Computed values

PBEsol predicts that L10 PtZn in P4/mmm (at 5 GPa) has an elastic Debye temperature of 317.1 K.

When unstrained GeTe (R3m) is measured, the bulk modulus is 35 GPa (synchrotron powder XRD in a diamond anvil cell). PBEsol gives rhombohedral GeTe (+3% biaxial strain in the (11-20) plane) a bulk modulus of 33 GPa.

In the lab, MgKF3 (Pm-3m) shows a highest zone-centre phonon of 456.7 cm⁻¹ (single crystal, infrared reflectivity at room temperature). PBE gives perovskite MgKF3 in Pm-3m (remark: without LO-TO splitting) a top optical phonon of 428 cm⁻¹.

PBEsol gives Sr2NH in R-3m (+2.4% uniaxial strain along [11-20]) a shear modulus (Hill average) of 30.88 GPa, a Young's modulus (Hill average) of 74.42 GPa, an energy relative to the unstrained cell of 3.168 meV/atom, a uniaxial stress, positive in tension of 2.237 GPa and a Poisson's ratio (Hill average) of 0.205.

Experiment gives unstrained SiC (3C, F-43m) a band gap of 2.2 eV (bulk). GW (G₀W₀@PBE) gives 3C-SiC in F-43m (-2.4% uniaxial strain along [110], other dimensions held) a calculated band gap of 2.00 eV.

When GaAs (F-43m) is measured, the volume is 22.59 Å³/atom (diffraction). PET-OMat-S+D3(BJ) (machine-learned potential) predicts that ZB GaAs has a volume of 23.0 Å³ per atom.

PBEsol gives HgZn2Te3 (mercury zinc telluride) in I-4m2 (remark: without LO-TO splitting) a top optical phonon of 183 cm⁻¹.

When unstrained AlCo (Pm-3m) is measured, the resistivity is 14 μΩ cm (295 K). PBEsol predicts that B2 AlCo (+2.25% biaxial strain in the (111) plane, other dimensions held) has a resistivity from phonons at 300 K (in the basal plane) of 4.464 μΩ cm, a resistivity from phonons at 300 K (along c) of 4.318 μΩ cm, an electron-phonon coupling constant λ of 0.069 and an electrons' mean free path at 300 K of 55.90 nm.

In experiments on unstrained Si (Fd-3m), the shear modulus is 67 GPa (polycrystal, 298 K), the Young's modulus is 160 GPa (roughly) and the longitudinal speed of sound is 9.04 km/s. In experiments on unstrained Si (diamond cubic, Fd-3m), the Poisson's ratio is 0.28 (300 K, (100) orientation). PBEsol predicts that hexagonal diamond Si in P63/mmc (-3% biaxial strain in the (10-10) plane) has a shear modulus (Hill average) of 55.23 GPa, a Young's modulus (Hill average) of 142.0 GPa, an energy relative to the unstrained cell of 24.75 meV/atom, a mean in-plane stress, positive in tension of -6.572 GPa, a Poisson's ratio (Hill average) of 0.286 and a longitudinal speed of sound in a polycrystal of 8.694 km/s.

vdW-DF-cx predicts that HfNbTiN3 in I4mm has a density of states within about 0.2 eV of the Fermi level of 0.331 states/eV per atom.

When InCuO2 (delafossite, R-3m) at ambient pressure is measured, a = 3.292, c = 17.388 Å. PBEsol predicts that delafossite InCuO2 in R-3m (at 6 GPa) has a lattice constant a of 3.230 Å, a lattice constant c of 17.22 Å, a density of 6.734 g/cm³, a mean distance to the nearest neighbour of 1.891 Å, a shortest distance from In to its first shell of neighbours of 2.147 Å and a longest distance from In to its first shell of neighbours of 2.147 Å.

Experimentally, Mg2Ge (antifluorite, Fm-3m) at ambient pressure has a band gap of 0.54 eV (298 K, indirect). mBJ predicts that antifluorite Mg2Ge (at 4.5 GPa) has a calculated band gap of 0.49 eV.

PET-OMat-S (machine-learned potential) gives MoAl2 in P6/mmm a bulk modulus of 148 GPa.

PBEsol gives InGa2Sb3 (indium gallium antimonide) in I-4m2 a density of 5.615 g/cm³, a mean distance to the nearest neighbour of 2.686 Å, a lattice constant a of 4.421 Å, a lattice constant c of 18.75 Å and a mean distance from the Sb site to its 4 nearest neighbours of 2.708 Å.

r²SCAN gives CuCd in P4/mmm (on the lattice of PdCd) a density of states within about 0.2 eV of the Fermi level of 0.261 states/eV per atom.

Experiment gives Pd (Fm-3m) a plasma energy of 5.67 eV (from infrared Drude fit, optical). PBE predicts that fcc Pd has a density of states within about 0.2 eV of the Fermi level of 2.230 states/eV per atom, a mean Fermi velocity of 2.754 10⁵ m/s, a Drude plasma energy (mean over directions) of 7.024 eV and a resistivity times mean free path, ρλ (mean over directions) of 4.360 10⁻¹⁶ Ω m².

SCAN gives TaRuRhCu intermetallic in P4mm (remark: doubtful: it includes the strain energy of another functional's geometry) an energy of formation of -0.34 eV per atom.

In the lab, LiF (Fm-3m) at ambient pressure shows a band gap of 13.6 eV (direct, at zone centre). PBE0 predicts that B1 LiF (at 10 GPa) has a calculated band gap of 13.43 eV.

LDA gives TaWMo2 intermetallic in Fm-3m an energy of formation of -0.14 eV per atom.

Measurements on Si0.75Ge0.25 (diamond-type random alloy, Fd-3m) find a highest zone-centre phonon of 502 cm⁻¹ (film, 300 K, Raman scattering). PBEsol predicts that GeSi3 in P-4m2 (remark: without LO-TO splitting) has a top optical phonon of 486 cm⁻¹.

r²SCAN predicts that TaVN (tantalum vanadium nitride) in P3m1 has an energy of formation of -0.94 eV per atom.

Experimentally, unstrained ZnTe (F-43m) has a volume of 28.08 Å³/atom (diffraction). bond-order (force field) predicts that ZnTe (zinc telluride) in F-43m (+3% uniaxial strain along [111]) has a volume of 27.7 Å³ per atom.

PBEsol gives SnGe4Pb in I-4m2 a volume of 27.5 Å³ per atom.

r²SCAN predicts that AlB2-type YB2 (at 6 GPa) has a resistivity times mean free path, ρλ (in the basal plane) of 10.80 10⁻¹⁶ Ω m² and a resistivity times mean free path, ρλ (along c) of 14.88 10⁻¹⁶ Ω m².